Computed values

* Tl2Hg3Te4 [C2/c], on the r2SCAN+rVV10 structure: G0W0@HSE06 calculated electronic band gap 1.52 eV; vs experimental value: optical gap 0.9 eV (at an unstated temperature)